Simulation summary

formula  symmetry  system  expt.  theory  calculated VBM–CBM gap [eV]
Te3MoO12  #229  -  -  SCAN  0.8
ScAl3N4  #221  +2% uniaxial strain along [110]  -  r2SCAN0  4.4
LaRhGe3  #107  +3% biaxial strain in the (110) plane, other dimensions held  unstrained LaRhGe3 (I4mm): band gap 0 eV (a metal, no gap)  DFT (r2SCAN)  0.0
Sr2AlNbO6  P4/mmm  on the lattice of Sr2ScNbO6  -  r2SCAN+rVV10  1.0